Calculated properties

GGA-PBE gives rhombohedral germanium selenide a theoretical E$_g$ (direct) of 0.562 eV. In experiments on GeSe (Pnma), the smallest direct gap is 1.15 eV (single crystal, room-temperature absorption).
GGA-PBEsol gives silicon carbide (SiC) (No. 12) a unit-cell edge length a of 13.62 angstrom, a unit cell dimension b of 2.804 angstrom, a lattice constant c of 11.00 angstrom, a mass density of 3.086 g cm⁻³, a mean NN distance of 1.772 angstrom and an angle between the a and c axes of the conventional cell of 124.7 degrees. When SiC (α (hexagonal), P63mc) is measured, the density is 3.21 g/cm³.
PET-OMAD-S (machine-learned potential) predicts that cubic sodium selenoantimonate (No. 217) has a B$_0$ of 21 GPa.
GGA-PBEsol gives Ta$_6$AsP$_5$ (No. 189) (uniaxially strained by +1% along [0001]) a V/N of 15.7 Å³ per atom.
SevenNet-0 (machine-learned potential) predicts that Ni$_3$CoSi$_8$ (No. 166) (applied [1$\bar{1}$00]–[11$\bar{2}$0] shear of +3.38%) has an E(ε) − E(0) of 1.133 meV atom⁻¹ and a shearing stress of 0.824 GPa.
GGA-PBE gives a sheet of VNbS4 (+2% uniaxial strain along a shortest lattice vector, other dimensions held) a mean NN distance of 2.417 angstrom, an out-of-plane distance between the outermost atoms of 3.081 angstrom, a shortest bond length from S to its first coordination sphere of 2.403 angstrom and a distance from S to its farthest first-shell neighbor of 2.477 angstrom.
SCAN predicts that Mo$_3$WTe$_8$ (No. 187) (remark: doubtful: it includes the strain energy of another functional's geometry) has an enthalpy of formation of -0.21 eV per atom.
SevenNet-0 (machine-learned potential) predicts that NiFe$_3$ (No. 221) (using the Fe$_3$Pt cell parameters) has an elastic stiffness c11 of 88.44 GPa, an elastic stiffness c12 of 88.87 GPa and an elastic stiffness c44 of 37.11 GPa.
rev-vdW-DF2 gives HgAsNI$_2$ (No. 38) a theoretical E$_g$ (direct) of 1.239 eV.
GGA-PBEsol gives a 2D sheet of niobium diselenide (NbSe$_2$) (uniaxial strain ε$_{xx}$ = +1%, x ∥ shortest lattice vector) an average DOS within approximately ±0.2 eV of the Fermi level of 0.870 states/eV per atom, an E(ε) − E(0) of 0.660 meV atom⁻¹ and a uniaxial membrane stress (negative in compression) of 0.773 N/m.
PET-OMat-S (machine-learned potential) predicts that Ni$_5$Co$_3$Ge$_2$Si$_2$ (No. 156) has a lowest zone-centre optic mode frequency (negative when imaginary) of 66.80 1/cm.
HSE06@PBE predicts that As$_4$P$_3$Cl$_3$ (No. 7) (+2.25% isotropic strain within the (001) plane) has a theoretical E$_g$ (direct) of 1.196 eV.